Computed values

Sn3Cd3S2Te4 in Pm, on the lattice of Sn3Ge3S2Te4 by DFT-HSE06 -> calculated band gap 0.00 eV
Ba2CaRuSe6 in I4/m, No. 87, +1.2% biaxial strain in the (001) plane by SevenNet-0 (machine-learned potential) -> volume 28.7 Å³/atom
Rb2FeBr5 in I4mm, No. 107 by DFT-r2SCAN (remark: not the ground state) -> volume 36.6 Å³/atom
TaPd6Zn in P4/mmm, No. 123, at 6 GPa by DFT-r2SCAN -> volume 14.5 Å³/atom
Fr9Bi2Sb in Immm by DFT-PBEsol -> density of states within about 0.4 eV of the Fermi level 0.583 states/eV per atom
HfZr3Se8 in P-4m2 by DFT-PBEsol (remark: doubtful: the gap is so narrow that the bands may be inverted) -> mean electron effective mass 0.47 m_e
Fe3Pd8 in C2/m by SevenNet-l3i5 (machine-learned potential) -> lowest optical phonon at the zone centre (negative if imaginary) 56.36 cm⁻¹
NdNi4Cu in Cmmm, No. 65 by vdW-DF2 (remark: doubtful) -> density of states within about 0.2 eV of the Fermi level 0.919 states/eV per atom, spin polarisation near the Fermi level 18.82 %
Cs2NaVClF5 in I4mm, no spin by DFT-PBEsol -> lattice constant a 6.356 Å, lattice constant c 9.188 Å, density 4.206 g/cm³, mean distance to the nearest neighbour 2.259 Å
MgNbCu4 in F-43m, on the lattice of MgHfCu4 by DFT-r2SCAN -> calculated band gap 0.00 eV
U2Fe3Ge in P63/mmc, No. 194 by PBEsol+SOC -> density of states within about 0.4 eV of the Fermi level 1.694 states/eV per atom
AuCu5Sn2 in Pmm2, No. 25 by DFT-r2SCAN -> volume 15.0 Å³/atom
Ti4FeRh in P4/mmm, No. 123, -0.5% uniaxial strain along [110] by MS-PBEl -> density of states within about 0.2 eV of the Fermi level 0.776 states/eV per atom, energy relative to the unstrained cell 0.383 meV/atom, uniaxial stress, positive in tension -1.030 GPa
CdGeO3 in R-3c, No. 167, at 10 GPa by DFT-PBEsol -> volume 9.9 Å³/atom; vs observed: CdGeO3 (C2/c) at ambient pressure: volume 12.98 Å³/atom (diffraction)
SrCaNI in R3m, No. 160 by DFT-PBEsol -> formation energy -1.29 eV/atom
Hf2Nb3MoC4 in P3m1, No. 156 by DFT-r2SCAN (remark: doubtful: the average over energy may be far from the value at the Fermi level itself, and can even change the other way) -> density of states within about 0.2 eV of the Fermi level 0.663 states/eV per atom
La4Ti3O12 in R-3, No. 148, +3.6% shear strain between [11-20] and [1-100] by DFT-PBEsol -> calculated smallest direct gap 2.861 eV; vs observed: unstrained La4Ti3O12 (R-3): band gap 3.9 eV (powder, diffuse reflectance)
SnGeC4 in P3m1, No. 156 by r2SCAN+SOC -> density of states within about 0.4 eV of the Fermi level 0.214 states/eV per atom
PS3F in Pc, No. 7 by PET-MAD-S 1.6+D3(BJ) (machine-learned potential) -> volume 22.9 Å³/atom
Ag2NiAu in P4/mmm, at 3 GPa by DFT-HSE06 -> mean Fermi velocity 7.179 10⁵ m/s
CaLaZn in I4mm, -1.6% uniaxial strain along [100] by DFT-r2SCAN -> density of states within about 0.2 eV of the Fermi level 0.831 states/eV per atom, mean Fermi velocity 2.923 10⁵ m/s, energy relative to the unstrained cell 1.231 meV/atom, uniaxial stress, positive in tension -0.782 GPa
CoAuAgSn2 in P3m1, No. 156, spins alternating (10-10) planes by DFT-PBEsol -> net magnetic moment 0.00 μB/atom
Np in P4/nmm, No. 129, +1.2% biaxial strain in the (001) plane by DFT-r2SCAN -> lattice constant a 4.625 Å, lattice constant c 3.438 Å, density 21.40 g/cm³, mean distance to the nearest neighbour 2.540 Å, shortest distance from Np to its first shell of neighbours 2.540 Å, longest distance from Np to its first shell of neighbours 2.540 Å; vs observed: unstrained Np (β (Ad), P4/nmm): a = 4.9, c = 3.39 Å (form stable at 278-540 C); unstrained Np (β, tetragonal, P4/nmm): density 19.36 g/cm³ (phase stable at 280-576 C, X-ray density)
Fe3Co4Si2 in P-3m1 by DFT-HSE06 -> net magnetic moment 1.74 μB/atom
CsBaHgBi in F-43m, No. 216 by DFT-PBEsol -> volume 39.1 Å³/atom
Fe4Co6Pd5Pt in P-1, No. 2 by DFT-HSE06 (remark: doubtful: it includes the strain energy of another functional's geometry) -> formation energy -0.21 eV/atom
HgIn4Sb4S in R3m by DFT-r2SCAN -> density 5.826 g/cm³, mean distance to the nearest neighbour 2.738 Å, lattice constant a 4.589 Å, lattice constant c 55.27 Å, mean distance from the Hg site to its 4 nearest neighbours 2.773 Å
Bi2OS2 in P4/nmm, No. 129 by rVV10 -> elastic constant C13 36.30 GPa, elastic constant C33 78.98 GPa, elastic constant C44 13.01 GPa, Poisson's ratio (Hill average) 0.321
LiErNiSn in F-43m, No. 216 by PET-OMat-S (machine-learned potential) -> longitudinal speed of sound in a polycrystal 4.362 km/s, transverse speed of sound in a polycrystal 2.609 km/s, elastic Debye temperature 332.9 K
C14H4S12 in P-1, -3% biaxial strain in the (001) plane, other dimensions held by mTASK -> mean electron effective mass 2.24 m_e
WFe3Si2 in P4/mmm, at 12 GPa by DFT-r2SCAN -> density of states within about 0.2 eV of the Fermi level 0.380 states/eV per atom
Co2PtNi in P4/mmm, -1.6% biaxial strain in the (001) plane by PBEsol+SOC -> density of states within about 0.2 eV of the Fermi level 1.024 states/eV per atom, largest spin moment on one atom 1.727 μB, largest orbital moment on one atom, in size 0.088 μB